DFT results

YScInN₃ (P3m1, No. 156) was studied in GW (G₀W₀@PBEsol), where its calculated minimum direct band gap equals 2.905 eV.
Within DFT-PBEsol, HfZrSe4 (P21/m) is found to have a calculated minimum direct band gap of 0.524 eV.
Within DFT (LDA), Sn₂GeSe₆ (P3̄1m, No. 162) (-1.2% (0001) biaxial strain) is found to have a calculated minimum direct band gap of 0.668 eV.
Within PBE+D3, β-sodium disulfide (P6₃/mmc, No. 194) (+3% (112̄0) biaxial strain) is found to have a calculated minimum direct band gap of 1.053 eV.
Mg5HgSe2Te4 (P3m1) was studied in DFT-PBE, where its calculated minimum direct band gap equals 0.650 eV.
Cs2TiF6 (P-3m1) (-1.2% uniaxial strain along [1-100]) was studied in DFT-r2SCAN, where its calculated minimum direct band gap equals 5.504 eV.
Within DFT (LDA), Si3N4 (Fd-3m) (on the lattice of Ge3N4) is found to have a calculated minimum direct band gap of 2.638 eV. In experiments on unstrained Si3N4 (c (cubic), Fd-3m), the band gap is 4.8 eV.
ordered Mg₀.₅Zn₀.₅F₂ (I4₁/amd, No. 141) (under 2.5 GPa pressure) was studied in PBE+D3, where its calculated minimum direct band gap equals 4.749 eV.
ordered Sn₀.₅Si₀.₅O₂ (F4̄3m, No. 216) (same cell size and shape as GeSiO₄) was studied in rSCAN, where its calculated minimum direct band gap equals 4.908 eV.
Na₂Hf₃Cl₈ (R3m, No. 160) (+3% (112̄0) biaxial strain) was studied in PBE0@PBE, where its calculated minimum direct band gap equals 1.709 eV.
Within DFT-PBEsol, rock-salt strontium sulfide (Fm3̄m, No. 225) is found to have a calculated minimum direct band gap of 2.771 eV. Measurements on it find a smallest direct gap of 4.83 eV (NaCl structure, 2 K, at X).
GaAlO₃ (Cm, No. 8) was studied in rSCAN, where its calculated minimum direct band gap equals 3.795 eV. Experimentally, GaAlO3 (alloy, R-3c) has a band gap of 6.45 eV (film, XPS energy-loss onset).
BST50 (BaSrTi₂O₆) (Fm3̄m, No. 225) (-4.5% (001) biaxial strain) was studied in DFT-HSE06, where its calculated minimum direct band gap equals 3.130 eV. Experimentally, BaSrTi2O6 (alloy, Pm-3m) has a smallest direct gap of 3.96 eV (film, optical transmittance).
Within DFT-PBE, LuSiGeNbO8 (I-4m2) (at 4 GPa) is found to have a calculated minimum direct band gap of 3.119 eV.
NaCuH₂O₂ (C2, No. 5) was studied in HSE03, where its calculated minimum direct band gap equals 4.085 eV.
ordered Ga₀.₂₅Al₀.₇₅N (Cm, No. 8) (-2.25% (001) biaxial strain) was studied in DFT-PBEsol, where its calculated minimum direct band gap equals 3.609 eV. As measured, Ga0.25Al0.75N (alloy, wurtzite, P63mc) has a band gap of 5.25 eV (film, 300 K, deep-UV photoluminescence).
Within DFT-PBEsol, Zn₆MoWN₈ (Pm, No. 6) (+0.5% (010) biaxial strain) is found to have a calculated minimum direct band gap of 2.529 eV.
HfSnO₄ (Pmma, No. 51) (-4.5% (100) biaxial strain) was studied in PBEsol0, where its calculated minimum direct band gap equals 5.856 eV.
Within DFT-HSE06, ordered AlP₀.₇₅As₀.₂₅ (Amm2, No. 38) is found to have a calculated minimum direct band gap of 2.187 eV.
ZnGeO₂ (Cm, No. 8) (same cell size and shape as SnGeO₂) was studied in rev-vdW-DF2, where its calculated minimum direct band gap equals 0.408 eV.
CsTlCl3 (Fm-3m) (+2% uniaxial strain along [111], other dimensions held) was studied in PBE+D3(BJ), where its calculated minimum direct band gap equals 1.651 eV.
Within DFT-PBEsol, Ga₄Br₇ (R3̄m, No. 166) (+1.5% (0001) biaxial strain) is found to have a calculated minimum direct band gap of 1.784 eV.
Within PBE0, vacancy-ordered double perovskite cesium hexachlorotitanate (under 3 GPa pressure) is found to have a calculated minimum direct band gap of 4.309 eV.
Within HSEsol, SrZrO3 (Pnma) (-0.75% uniaxial strain along [010]) is found to have a calculated minimum direct band gap of 5.365 eV.